[PBE0@PBE] cadmium chloride (CdCl2) (#166), ultrathin sheet, 3 layers: electron affinity = 3.61 eV
[SCAN] rock-salt LiBr (Fm-3m), (001) surface, 16.2 Å film: electron affinity = 1.07 eV
[RPBE] ZnHgSe2 (#156), (11-20) facet, 6.2 Å film: electron affinity = 3.98 eV
[HSE06@PBE] InSe (R3m), sheet, 1 layer: electron affinity = 4.09 eV; vs observed: InSe (layered, R3m): electron affinity = 4.45 eV (few layers)
[DFT (PBEsol)] zirconium titanate (ZrTiO4) (#7), (010) facet, 9.9 Å film: electron affinity = 3.97 eV
[rev-vdW-DF2] In3PAs2 (#119), (100) facet, 6.4 Å film: electron affinity = 4.53 eV
[r2SCAN+rVV10] Pt3SSe5 (Cm), sheet, 2 layers (remark: doubtful): electron affinity = 4.57 eV
[HSE06@PBE] lead tetrafluoride (PbF4) (#139), ultrathin sheet, 2 layers: electron affinity = 7.90 eV
[HSE06@PBE] Ga5P4As (Cm), (010) surface, 5.8 Å film: electron affinity = 4.74 eV
[DFT (LDA)] SnSi3 (#156), (11-20) facet, 4.0 Å film, hydrogen-capped: electron affinity = 2.90 eV
[DFT (PBE)] In2PSb (R3m), (11-20) surface, 4.4 Å film: electron affinity = 3.64 eV
[DFT (r2SCAN)] IrSbTe (Pca21), (010) surface, 12.8 Å film: electron affinity = 4.51 eV
[PBE0@PBE] indium nitride (InN), thin (11-20)-oriented layer, about 7 Å thick, with Ga for the outermost In: electron affinity = 4.44 eV
[hybrid DFT (HSE06)] iron arsenic sulfide (FeAsS) (#14), (010) facet, 11.2 Å film (remark: doubtful: the step to a band edge, which was taken from another method's bands, may not hold here): electron affinity = 4.34 eV
[DFT (LDA)] HfSSe (#12), ultrathin sheet, 2 layers: electron affinity = 5.49 eV
[PBEsol+D3(BJ)] Sn2Ge2C (#8), (010) facet, 3.9 Å film: electron affinity = 3.94 eV